First-principles data

Task: estimate the DFT (r2SCAN) result for TiRu4Ga3 intermetallic (space group No. 139).
Answer: volume 13.7 Å³/atom

Q: What does DFT (r2SCAN) give for the Al4SiAs2Te(110) surface (space group No. 82) (remark: on (110), N next to Al, H to Si)?
A: The energy of NH3's fragments side by side in r2SCAN is -1.66 eV.

Task: estimate the r2SCAN+rVV10 result for AcCuBi2 intermetallic (space group No. 139).
Answer: bulk modulus 61 GPa

Q: What does DFT (r2SCAN) give for K8OsTa7O23N (space group No. 99)?
A: The formation energy is -2.66 eV/atom.

Q: What does DFT (r2SCAN) give for Al32AsP31 (space group No. 6)?
A: The bulk modulus is 88 GPa.

Task: estimate the hybrid DFT (HSE06) result for Cu2NiSiTe4 (space group No. 121).
Answer: formation energy -0.21 eV/atom

Q: What does DFT (LDA) give for Mg3Ag5 (space group P-4m2)?
A: The net magnetic moment is 0.00 μB/atom.

Task: estimate the DFT (r2SCAN) result for Y2OsPtAl2 intermetallic (space group No. 26).
Answer: density 8.80 g/cm³, energy above competing phases 35 meV/atom, cohesive energy 5.74 eV/atom and states at Fermi level 0.61 per eV per atom

Q: What does optB86b-vdW give for TaTeS (space group R-3m) (no spin)?
A: The formation energy is -0.69 eV/atom.

Q: What does DFT-PBEsol give for the Ta6CN2(2-1-12) surface (space group No. 162)?
A: The work function is 3.94 eV.

Task: estimate the DFT (r2SCAN) result for the (001) face of TmZrGa4 intermetallic (space group No. 119).
Answer: adsorption energy of whole N2 in r2SCAN -0.93 eV

Q: What does DFT (r2SCAN) give for PaHfC2 (space group R-3m)?
A: The formation energy is -0.78 eV/atom.

Q: What does hybrid DFT (HSE06) give for NaGaTe2 (sodium gallium telluride) (space group No. 140)?
A: The calculated least direct gap is 1.04 eV.

Task: estimate the DFT (r2SCAN) result for Be2Sn2AsP3 (space group C2).
Answer: volume 20.5 Å³/atom

Task: estimate the r2SCAN+D4 result for La4O4Te (space group I4/mmm).
Answer: volume 24.1 Å³/atom

Task: estimate the HSE06+D3 result for CaGa2Te4 (calcium gallium telluride) (space group No. 166).
Answer: calculated least direct gap 0.27 eV, calculated band gap with spin-orbit coupling 0.00 eV, density 5.28 g/cm³ and energy above competing phases 103 meV/atom

Q: What does DFT (r2SCAN) give for the (110) face of Ti16Ru15Te (titanium ruthenium telluride) (space group No. 225)?
A: The surface energy is 2.36 J/m2.

Task: estimate the DFT (r2SCAN) result for the (211) surface of Ba12Zn12PdZrS28 (space group I4/m) (remark: may be polar).
Answer: surface energy 0.56 J/m2

Task: estimate the DFT (r2SCAN) result for Ti2CuO (titanium copper oxide) (space group No. 129).
Answer: formation energy -1.45 eV/atom

Q: What does DFT (r2SCAN) give for a neutral N vacancy in Li14UZr6N14 (space group P-3)?
A: The change of the net moment by a vacancy is 0.75 μB.

Task: estimate the DFT (r2SCAN) result for Ca2Ti3O8 (calcium titanium oxide) (space group No. 12).
Answer: net magnetic moment 0.00 μB/atom

Q: What does DFT (r2SCAN) give for V(Zn) (q = 0) in ZnSnP2 (zinc tin phosphide) (space group No. 112)?
A: The change of the net moment by a vacancy is 0.00 μB.

Task: estimate the r2SCAN+rVV10 result for the (10-2) face of CoTe3 (cobalt telluride) (space group No. 14) (no spin).
Answer: surface energy 0.54 J/m2

Q: What does DFT (r2SCAN) give for LaNi4B (lanthanum nickel boride) (space group No. 191)?
A: The volume is 12.9 Å³/atom.
Experiment gives it a volume of 13.90 Å³/atom (diffraction).